Simulation summary

crystal; space group; case; method; remark; calculated energy gap [eV]; observed
cubic NaAg3TiS4; P-43m; -; HSE06; -; 2.4; -
tetragonal BaSrBiF; P4/nmm; -; r2SCANh; -; 1.5; -
NaGaSTe; Cc; -; RS-DDH; -; 3.3; -
monoclinic ordered In0.75Ga0.25Se0.25S0.75; Pm; under biaxial strain of -1% in the (001) plane; HSE06; -; 2.5; -
Hf4PdIn; P2/m; -; r²SCAN; -; 0.0; -
beta″-MgAl3; -; fixed MgGa3 cell; HSE06; -; 0.0; -
chalcostibite CuSbS2; Pnma; at 8 GPa; HSE06; -; 1.5; CuSbS2 (Pnma) at ambient pressure: band gap 1.4 eV (powder, diffuse reflectance)
TaCo2Ga; Fm-3m; -3.6% biaxial strain in the (001) plane, other dimensions held; PBEsol+SOC; -; 0.0; -
orthorhombic Sn2Pb3Si3; Cmm2; under biaxial strain of -0.5% in the (001) plane; HSE06; -; 0.0; -
rhombohedral LiAl2NbO6; R3; -; evGW@r2SCAN; -; 6.6; -
Mo2CrMn3; R-3m; +1% biaxial strain in the (0001) plane, other dimensions held; r2SCAN+rVV10; -; 0.0; -
orthorhombic ordered V2Te0.5Se0.5; Imma; -; HSE06+D3(BJ); -; 0.0; -
cubic Al4P3N; P-43m; -; DSH; -; 1.4; -
cubic MgLuScIn; F-43m; fixed MgLaScIn cell; HSE06; -; 0.0; -
trigonal ordered GeS1.5Se0.5; P-3m1; -; vdW-DF3-opt2; -; 0.3; -
trigonal NaCaLaBr6; P3; (11-20) biaxial strain, ε∥ = -2.25%, ε⊥ = 0; HSE06; -; 4.9; -
monoclinic BaSr2Tl3S3Cl3; Cm; under biaxial strain of +2% in the (001) plane; HSE06; -; 3.3; -
TiGeO4; I-4m2; -3% biaxial strain in the (001) plane; GGA-PBEsol; -; 2.7; -
tetragonal Ni2PtCo; P4/mmm; -; SOGGA; -; 0.0; -
monoclinic SnPtS2TeSe; C2/m; uniaxially strained by +1.2% along [010]; N12-SX; -; 1.1; -
monoclinic ordered Cs0.4Li0.6I; C2/m; external pressure of 2 GPa; GGA-PBEsol; -; 3.8; -
rhombohedral nickel trifluoride; R-3c; -; HISS; doubtful: the run may have ended in a false, metastable or unconverged electronic or spin state; 0.0; -
tetragonal LiCuSc2Se4; I-42m; +3.6% [100]/[001] shear strain; LDA; -; 1.5; -
rhombohedral ordered CdSe0.6Te0.4; R3m; uniaxially strained by +1.5% along [0001]; GGA-PBEsol; doubtful: the gap is so narrow that the bands may be crossed or inverted; 0.0; CdSe0.6Te0.4 (hexagonal, P63mc): band gap 1.55 eV (film, optical absorption)
trigonal CaAg2Se2; P-3m1; fixed SrAg2Se2 cell; HSE06; -; 1.4; -
InCuSnS3; P21/m; -; HSEsol; -; 1.3; -
orthorhombic RbCa2Cl5; Immm; -; DD-r2SCANH+SOC; -; 8.1; -
cinnabar-type mercury telluride; -; under biaxial strain of -2% in the (11-20) plane; TASK; -; 1.1; unstrained HgTe (phase not stated): band gap 0.0 eV (zero-gap material)
CdB2PbO6; R-3; +1.2% biaxial strain in the (10-10) plane; HSE06; -; 2.7; -
tetragonal ZrMoN; P4/nmm; uniaxially strained by +1% along [110]; HSE06; -; 0.0; -
tetragonal ordered CdS0.6Se0.4; I-4m2; -; GGA-PBEsol; -; 0.7; -
orthorhombic Al2ZrO5; Cmcm; (001) biaxial strain, ε∥ = +1%, ε⊥ = 0; GW (G0W0@r2SCAN); -; 7.1; -